Calculated properties

Q: What does GGA-PBEsol give for ScY₂AlO₆ (space group R3)?
A: The isotropic shear modulus μ (Hill approximation) is 74.27 GPa, the Young's modulus E in the Hill approximation is 194.3 GPa, the C11 is 308.5 GPa, the C12 is 152.4 GPa and the C13 is 111.1 GPa.

Q: What does mBJ give for CaSrHf₂O₆ (space group P4/mmm)?
A: The calculated E_gap is 5.14 eV.

Q: What does GGA-PBEsol give for ordered Si₀.₅Ge₀.₅ (space group P2₁/m) (-2.4% biaxial strain parallel to (001))?
A: The average volume per atom is 20.8 Å³ per atom.

Q: What does PET-MAD-S 1.6 (machine-learned potential) give for hcp Ru (+2.25% biaxial strain parallel to (0001)) (remark: without LO-TO splitting)?
A: The top zone-centre optical mode is 236 cm⁻¹.

Task: estimate the GGA-PBE result for BaTiO₃ (space group Amm2).
Answer: calculated minimum direct energy gap 2.901 eV
In the lab, BaTiO3 (P4mm) shows a smallest direct gap of 3.05 eV (298 K, optical absorption).

Task: estimate the r2SCAN meta-GGA result for Sr (space group Im-3m).
Answer: average DOS within approximately ±0.2 eV of the Fermi level 1.556 states/eV per atom, average band velocity magnitude at E_F 2.860 10⁵ m/s, isotropic shear modulus μ (Hill approximation) 3.18 GPa, Young's modulus E in the Hill approximation 8.63 GPa, E − E_fcc 11.89 meV per atom and Poisson's ratio from the Hill-averaged bulk and shear moduli 0.358
As measured, Sr (fcc, Fm-3m) has a Poisson's ratio of 0.28 (polycrystal, derived from measured elastic moduli). As measured, Sr (α (A1), Fm-3m) has a Young's modulus of 15.7 GPa (298 K). As measured, Sr (α (fcc), Fm-3m) has a shear modulus of 6.2 GPa.

Q: What does GGA-PBE give for ZrAs₂ (space group Pnma) (+4.5% biaxial strain parallel to (100))?
A: The average volume per atom is 20.5 Å³ per atom.
In experiments on unstrained ZrAs2 (Pnma), the volume is 18.87 Å³/atom (diffraction).

Task: estimate the HSE06 hybrid DFT result for SrRuSe₃ (space group Imma).
Answer: calculated E_gap 0.00 eV

Q: What does DFT-LDA give for rhombohedral LaAlO₃ (+3% biaxial strain parallel to (0001)) (remark: without LO-TO splitting)?
A: The top zone-centre optical mode is 717 cm⁻¹.

Q: What does HSE06 hybrid DFT give for rhombohedral AgTaO₃ (space group R3c)?
A: The calculated E_gap is 3.31 eV.

Task: estimate the GFN1-xTB (tight binding) result for Ga₂Al₂P₃As (space group Amm2) (uniaxially strained by +2.4% along [010], zero transverse strain).
Answer: strain-induced change in total energy 4.506 meV per atom and uniaxial stress (tension positive) 2.712 GPa

Q: What does rSCAN give for YAl₂N₃ (space group P-3m1)?
A: The average volume per atom is 10.3 Å³ per atom.

Q: What does GGA-PBEsol give for Al₃PAsSb (space group Cm) (+1.5% biaxial strain parallel to (001))?
A: The strain-induced change in total energy is 3.883 meV per atom and the average in-plane normal stress (+ tensile, − compressive) is 1.739 GPa.

Q: What does GGA-PBEsol give for NaSnP (space group P6₃mc)?
A: The isotropic shear modulus μ (Hill approximation) is 20.43 GPa, the Young's modulus E in the Hill approximation is 50.93 GPa, the C11 is 83.09 GPa, the C12 is 20.53 GPa and the C13 is 16.08 GPa.

Q: What does GFN1-xTB (tight binding) give for MoSSe (space group Cm) (remark: doubtful: it relaxed to a cell whose proportions differ from the given one's by over 8%)?
A: The average volume per atom is 19.0 Å³ per atom.

Task: estimate the GGA-PBE result for ordered InAs₀.₆Sb₀.₄ (space group C2).
Answer: enthalpy of formation -0.18 eV per atom

Q: What does GGA-PBEsol give for CdSbS2Br (space group C2/m) (+3% uniaxial strain along [100]) (remark: without LO-TO splitting)?
A: The top zone-centre optical mode is 311 cm⁻¹.

Q: What does PBE+U give for Gd12Co6Pb (space group Im-3)?
A: The highest spin moment of any atom is 7.000 Bohr magnetons.

Q: What does GGA-PBEsol give for Al₂CTe (space group R3m) ([1-100]–[0001] shear strain: +3%)?
A: The strain-induced change in total energy is 0.936 meV per atom and the shear component of the stress tensor is 0.526 GPa.

Task: estimate the r2SCAN+D3(BJ) result for HfGeTi₂O₈ (space group Pmm2).
Answer: calculated minimum direct energy gap 3.051 eV

Task: estimate the PET-OMAD-S (machine-learned potential) result for Ta₂VMoC₂ (space group P3m1).
Answer: enthalpy of formation -0.50 eV per atom

Task: estimate the HSE06@PBE result for YTaO₄ (space group P-4m2) (at 6 GPa).
Answer: calculated minimum direct energy gap 4.756 eV
When YTaO4 (C2/c) at ambient pressure is measured, the band gap is 5.0 eV (transmittance).

Task: estimate the r2SCAN meta-GGA result for ordered Mg₀.₂Zn₀.₈O (space group C2/m) (-0.5% biaxial strain parallel to (001)).
Answer: ε(0) 20.0

Q: What does PBE+U+D3(BJ) give for beta-Cu₂P₂O₇ ((100) plane strained biaxially by +1%, remaining dimensions unchanged) (remark: not the ground state)?
A: The net spin moment is 0.18 μ_B/atom.

Q: What does HSE06@PBE give for Cs₂Pt₃S₂Se₂ (space group Fmm2) (uniaxially strained by +3% along [100], zero transverse strain)?
A: The calculated minimum direct energy gap is 2.548 eV.

Q: What does r2SCAN meta-GGA give for I₂O₅ (space group P2₁/c) (-1.5% biaxial strain parallel to (010))?
A: The m_h* (harmonic average over directions) is 1.896 m₀, the strain-induced change in total energy is 1.226 meV per atom and the average in-plane normal stress (+ tensile, − compressive) is -0.828 GPa.

Task: estimate the SCAN result for RhCuAl₂ (space group Fm-3m).
Answer: average DOS within approximately ±0.2 eV of the Fermi level 0.342 states/eV per atom and average band velocity magnitude at E_F 8.736 10⁵ m/s

Q: What does GGA-PBEsol give for BaCaRuO4 (space group I4mm)?
A: The average volume per atom is 13.6 Å³ per atom.

Task: estimate the GGA-PBEsol result for ordered Cd₀.₅Hg₀.₅Te (space group P3m1) (+1% biaxial strain parallel to (0001)) (remark: without LO-TO splitting).
Answer: top zone-centre optical mode 141 cm⁻¹

Task: estimate the PET-MAD-S 1.6 (machine-learned potential) result for Cs2Au4CdS4 (space group Ibam).
Answer: average volume per atom 28.0 Å³ per atom

Q: What does PET-OMat-S (machine-learned potential) give for CaMgSn₂ (space group P4/mmm)?
A: The bulk elastic modulus is 38 GPa.

Q: What does GGA-PBEsol give for Cr2TiS4 (space group C2/m) (-2% uniaxial strain along [001])?
A: The a-axis length is 12.56 Å, the lattice parameter b is 3.384 Å, the lattice parameter c is 5.863 Å, the D_calc is 4.201 g/cm³, the mean nearest-neighbour distance is 2.349 Å and the shortest S nearest-neighbour distance is 2.321 Å.